DFT results

perovskite SrVO3
functional: r2SCAN
largest atomic moment: 0.82 μB
magnetisation: 0.21 T
size of the spin polarisation at Fermi level: 99 %
lead of parallel spins over the best other order: 4 meV per magnetic atom

Ta-Mn-Co compound Ta2MnCo3 (space group P63/mmc)
functional: r2SCAN+rVV10
volume: 12.8 Å³/atom

Co5AlSi2 (cobalt aluminum silicide) (space group Immm), element: Si, hole: whole
functional: r2SCAN, with a whole hole
cross-section at the first peak of the Si K edge with a whole hole: 0.260 Mb

PdB3 (palladium boride) (space group P-1)
functional: r2SCAN
volume: 9.2 Å³/atom

MgScHfTiO6(11-23) surface (space group R3)
functional: r2SCAN
remark: may be polar
surface energy: 1.55 J/m2

CaAgF4 (calcium silver fluoride) (space group I4/mcm), (110) surface plane
functional: r2SCAN
remark: may be polar
surface energy: 0.70 J/m2

ScF3 (scandium fluoride) (space group P6/mmm)
functional: r2SCAN
formation energy: -4.25 eV/atom
expt.: ScF3 (Pm-3m): formation enthalpy = -1630 kJ/mol (298 K, thermochemical tables)

BaSbTe3 (space group P21/m)
functional: r2SCAN
formation energy: -0.89 eV/atom

CoMn2O5 (cobalt manganese oxide) (space group Cc)
functional: r2SCAN+U
largest atomic moment: 2.63 μB
magnetisation: 0.00 T
lead of parallel spins over the best other order: -34 meV per magnetic atom

alpha-As2Te3(401) surface (space group C2/m)
functional: r2SCAN
surface energy: 0.08 J/m2

Mn-Co-Ir compound Mn3CoIr4 (space group P-3m1)
functional: r2SCAN
bulk modulus: 219 GPa

Ti3Ru2Ir3Si2O20 (space group Cmmm)
functional: r2SCAN+U
remark: the magnetic order is undecided
magnetic moment: 0.04 μB/atom